First-principles data

According to PBE, tetragonal Ta2N3 [P-4m2, #115] has a formation energy from the elements of -1.03 eV/atom.

At the r2SCAN level, tetragonal ScCrFeSi2 [I-4m2, #119] shows a calculated band gap Eg of 0.00 eV.

At the r2SCAN level, BaSrS4 [P4/nbm] shows a formation energy from the elements of -1.63 eV/atom.

According to r2SCAN+rVV10, rock-salt zirconium monosulfide [Fm-3m, #225] has a magnetic moment per atom of 0.00 Bohr magnetons per atom.

At the r2SCAN+rVV10 level, orthorhombic TlAgCdSe2 [Pmc21, #26] shows a formation energy from the elements of -0.42 eV/atom.

According to r2SCAN, orthorhombic Fe2SiP [Pmn21, #31] (no spin) has a G of 159 GPa and an E of 388 GPa.

According to r2SCAN, hexagonal GdNi3Al2 [P6/mmm, #191] has a magnetic moment per atom of 1.20 Bohr magnetons per atom.

At the r2SCAN level, trigonal BaMgAsH [P3m1, #156] shows a high-frequency dielectric constant ε∞ (r2SCAN) of 7.18.

At the PBE level, tetragonal KCrF4 [P4/mmm, #123] shows a PBE magnetic polarization μ_0M of 0.00 T.

According to HSE06, tetragonal cesium tetrachloropalladate(II) (Cs2PdCl4) [P4/mmm, #123] has a formation energy from the elements of -1.58 eV/atom.

At the r2SCAN level, tetragonal Mn6Ir2N [P4/mmm, #123] shows a volume per atom of 12.9 A^3/atom.

At the G0W0 with the Bethe-Salpeter equation (from r2SCAN) level, vlasovite (Na2ZrSi4O11) [C2/c, #15] shows a calculated optical gap E_opt from G_0W_0 plus the Bethe-Salpeter equation of 6.45 eV, an energy of the lowest-lying direct excitonic state at the G₀W₀+BSE level of 6.52 eV and a calculated exciton binding energy included in the optical gap of 1.37 eV.

At the LAK level, trigonal SrMgZnP2 [P3m1, #156] shows a volume per atom of 22.2 A^3/atom.

According to r2SCAN+rVV10, monoclinic Cs3Ag2AuBi2 [C2/m, #12] has a formation energy from the elements of -0.38 eV/atom.

At the r2SCAN+U level, triclinic MnTi3O6 [P1, #1] shows a mass density of 4.51 g cm⁻³ and an energy relative to the most stable decomposition products of 16 meV/atom.

According to r2SCAN, trigonal Fe4HfN5 [P3m1, #156] has a site magnetic moment (max.) of 3.27 Bohr magnetons, a saturation magnetic polarisation Js of 0.00 T, a magnitude of the spin polarisation of the Fermi-level density of states of 0.0 % and a min(E_non-FM) − EFM of -476 meV per magnetic atom.

According to rev-vdW-DF2, triclinic Hg3TeI2 [P1, #1] has a mass density of 7.59 g cm⁻³ and an energy relative to the most stable decomposition products of 51 meV/atom.

At the r2SCAN level, tetragonal FeNiB2 [I41md, #109] shows a formation energy from the elements of -0.25 eV/atom.

According to r2SCAN, tetragonal KIr2As2 [I4/mmm, #139] has a volume per atom of 21.7 A^3/atom.

At the HSE06 level, dolomite-type BaTi(BO3)2 [R-3] shows a calculated min. direct gap of 4.37 eV, a mass density of 4.16 g cm⁻³ and an energy relative to the most stable decomposition products of -8 meV/atom.

At the r2SCAN+rVV10 level, orthorhombic Li3AuS2 [Ibam, #72] shows a formation energy from the elements of -1.16 eV/atom.

According to optB86b-vdW, monoclinic La4InI5 [C2/m, #12] has a formation energy from the elements of -1.18 eV/atom.

According to r2SCAN+U, monoclinic Ca2NiTeO6 [P21/c, #14] has a formation energy from the elements of -2.24 eV/atom.

At the HSE06 level, monoclinic TlBiP2S6 [P21, #4] shows a calculated min. direct gap of 2.71 eV. Measurements on TlBiP2S6 (P21) find a band gap of 1.81 eV (optical).